Calculated properties

Compound, Space group, Functional, Cell volume per atom [Å^3/atom], observed
Al5Cu, Cmcm, r²SCAN+rVV10, 15.0, -
FLi2O2V, P6_3/mmc, r²SCAN+U, 8.1, -
Fe4Ni6Pt3, I-43m, DFT (r2SCAN), 12.4, -
FeO2Zn, Fdd2, r²SCAN+U, 12.1, -
CsLi2Lu2NaO5, Cmcm, hybrid DFT (HSE06), 13.8, -
Bi2CaMg2, R-3m, HSE06+D3, 29.1, Bi2CaMg2 (P-3m1): volume 29.76 Å³/atom (diffraction)
Al3Au2Pr, P6/mmm, DFT (r2SCAN), 19.4, -
Cl3Er, C2/m, DFT (r2SCAN), 29.3, -
K5MnZrNbO5F6, P-421m, r²SCAN+rVV10, 15.1, -
Al2Ca3Sb4, Pnnm, DFT (r2SCAN), 29.3, -
AgBi2I7, P-1, r²SCAN+rVV10, 40.5, -
Li3Ta3OS2F12, Cmcm, r²SCANh, 18.9, -